First-principles data

SrPa₂O₆ in No. 71 by an optimally tuned hybrid with spin-orbit coupling => theoretical band gap 4.8 eV
BaSc₂Se₄ in No. 63 by evGW0 => theoretical band gap 2.2 eV
Zn2BeCrN4 in I-4 by DFT-HSE06 => theoretical band gap 2.0 eV
V₄RuC₃ in No. 166 by DFT-r2SCAN => theoretical band gap 0.0 eV
PbFe₂F₆ in No. 15 by PBE+U => theoretical band gap 3.0 eV
LiWF₅ in No. 85 by r2SCAN+U => theoretical band gap 2.7 eV
BaNi₂GaGe in No. 62 by DFT-HSE06 => theoretical band gap 0.0 eV
Li₄Fe₅(PO₄)₆ in No. 2 by r2SCAN+U => theoretical band gap 1.8 eV
RbKO in No. 216 by r2SCAN+rVV10 => theoretical band gap 2.0 eV
Bi₂MoO₆ in No. 121 by DFT-r2SCAN => theoretical band gap 3.2 eV [expt.: Bi2MoO6 (Pca21): band gap = 2.8 eV]
PtIBr in No. 8 by DFT-HSE06 => theoretical band gap 1.5 eV
CdAu₂F₈ in No. 87 by DD-r2SCANH with spin-orbit coupling => theoretical band gap 5.1 eV
w-BN in No. 186 by DD-r2SCANH => theoretical band gap 7.4 eV [expt.: BN (hexagonal (α-BN), P63/mmc): band gap = 6.0 eV (approximate)]
WSb₂O₆ in No. 7 by DFT-HSE06 => theoretical band gap 3.0 eV [expt.: WSb2O6 (P-1): band gap = 2.38 eV (nanostructure, UV-vis absorption edge of a suspension)]
CuGaO(PO₄) in No. 15 by r2SCANh => theoretical band gap 3.2 eV
perovskite KMgF₃, start: r²SCAN by GW (G0W0@r2SCAN) => theoretical band gap 12.4 eV